DFT results

BEEF-vdW gives Ti8In [I4/mmm] a computed band gap of 0.00 eV.

HSE06 predicts that the (010) surface plane of IrSbS [Pca2_1] (18.1 Å thick) has a computed band gap of 0.84 eV.

HSE06 predicts that the (10-10) surface of CoSb2O6 [P-31m] (9.0 Å film) (remark: not the ground state) has a computed band gap of 2.70 eV. Experiment gives bulk CoSb2O6 (P42/mnm) an optical gap of 1.82 eV (powder, UV-visible spectroscopy).

HSE06 predicts that a film with its surfaces parallel to the (100) planes of Ca2Ir2In (roughly 10 angstroms thick, using the ordered phase's crystallographic axes, outermost calcium atoms replaced by strontium) has a computed band gap of 0.00 eV.